Co-Ag-Cu compound Co$_{5}$Ag$_{6}$Cu [P3m1, No. 156], -2.4% equibiaxial strain in (10$\bar{1}$0) / PBE / volume 14 Å³ per atom
tungsten molybdenum oxide WMoO$_{6}$ [P4mm, No. 99], at 1.5 GPa / LDA / volume 13 Å³ per atom
rock-salt ScSe [Fm-3m] / r2SCAN / volume 20 Å³ per atom [measured: volume = 20.09 Å³/atom (diffraction)]
B2NP [P-4m2] / GFN1-xTB (tight binding) / volume 9 Å³ per atom
Fe-Pd-Pt compound FePdPt$_{2}$ [Pmmm, No. 47] / EAM (force field) / volume 14 Å³ per atom
Pt-Ni compound PtNi$_{2}$ [I4/mmm, No. 139] / r2SCAN / volume 12 Å³ per atom
15R-SiC [R3m, No. 160] / PBE / volume 11 Å³ per atom [measured: SiC (P3m1): volume = 10.34 Å³/atom (diffraction)]
NbSi$_{4}$C$_{5}$ [P3m1, No. 156] / GFN1-xTB (tight binding) / volume 12 Å³ per atom
magnesium oxide MgO, +1.6% equibiaxial strain in (111) / PET-OMat-S (machine-learned potential) / volume 10 Å³ per atom [measured: unstrained MgO (Fm-3m): volume = 9.35 Å³/atom (300 K, diffraction)]
orthorhombic tridymite (SiO$_{2}$) [C222$_{1}$, No. 20], +3% axial strain in the [010] direction / revPBE+D3(BJ) / volume 13 Å³ per atom [measured: unstrained SiO2 (C2221): volume = 15.08 Å³/atom (diffraction)]
chalcopyrite AlCuTe$_{2}$, -2.4% axial strain in the [110] direction / SevenNet-l3i5 (machine-learned potential) / volume 28 Å³ per atom
stannite-type SnZnCu$_{2}$Se$_{4}$, +1.6% axial strain in the [100] direction / PET-MAD-S 1.6+D3(BJ) (machine-learned potential) / volume 23 Å³ per atom [measured: unstrained SnZnCu2Se4 (I-42m): volume = 22.93 Å³/atom (diffraction)]
magnesium zinc oxide MgZnO$_{2}$ [Pc, No. 7] / PBEsol / volume 12 Å³ per atom
TaSi$_{4}$C$_{5}$ [P3m1, No. 156] / GFN1-xTB (tight binding) / volume 12 Å³ per atom
lead hafnium zirconium selenide Pb$_{3}$HfZr$_{2}$Se$_{9}$ [P3m1, No. 156] / r2SCAN / volume 30 Å³ per atom
Co-Pd compound Co$_{11}$Pd$_{3}$ [P3m1, No. 156], -1.2% equibiaxial strain in (0001) / EAM (force field) / volume 12 Å³ per atom